Calculated properties

Within r²SCAN, CdScInO4 (Imma) is found to have a maximum phonon frequency at Γ (simulation cell) of 617.3 cm-1 and a mixing enthalpy with respect to Fd3̄m CdIn₂O₄ and Fd3̄m CdSc₂O₄ of 22.82 meV per atom.
Within HSE, AgCdAlTe₃ (No. 8) is found to have a lowest q = 0 optical phonon frequency ν_opt (minus sign if imaginary) of 32.84 cm-1.
Within GGA-PBEsol, α-Ta2C (P-3m1) (+1.2% shear strain between [11-20] and [1-100]) (remark: without LO-TO splitting) is found to have a maximum zone-center phonon frequency (no LO-TO splitting) of 675 cm-1.
LaCoAgSi2 (F222) was studied in AM05, where its DOS within ~0.4 eV of E_F equals 0.732 states/eV per atom, its spin polarization near the Fermi level equals -38.16 % and its max. atomic spin moment m_s equals 1.025 μB.
Within DD-PBE0, La₂HfZrO₇ (No. 8) is found to have a calculated direct band gap of 6.787 eV.
Within GGA-PBEsol, HgSb2Se2Cl2 (C2/m) (+2.4% biaxial strain in the (001) plane) is found to have an atomic volume of 28.0 A^3/atom.
Within GGA-PBEsol, LuAlTa₂O₈ (No. 65) is found to have an aggregate shear-wave velocity V_S of 3.427 km s⁻¹ and an elastic Debye temperature θ_D of 504.2 K.
chalcopyrite BeSiN₂ (at 10 GPa) was studied in GGA-PBEsol, where its atomic volume equals 8.1 A^3/atom. Measurements on BeSiN2 (Pna21) at ambient pressure find a volume of 8.36 Å³/atom (diffraction).
Within GGA-PBEsol, BeSiP₂ (No. 33) is found to have a directional harmonic mean hole mass ⟨1/m_h*⟩⁻¹ of 0.384 m0, a modulus of rigidity (Hill average) of 69.10 GPa, a polycrystalline Young's modulus (Hill) of 167.7 GPa, a Poisson's ratio ν_H in the Hill approximation of 0.214 and a longitudinal sound speed in the polycrystalline material of 8.720 km s⁻¹.
Within HSE, Y4ZnSi3 (P4/mmm) (remark: doubtful: it includes the strain energy of another functional's geometry) is found to have a ΔH_f of -0.49 eV atom⁻¹.
Within RPA@r2SCAN, BSe (Fm-3m) is found to have a ΔH_f of 0.90 eV atom⁻¹.
Al₄NP₃ (No. 38) was studied in HSE12, where its calculated direct band gap equals 0.716 eV.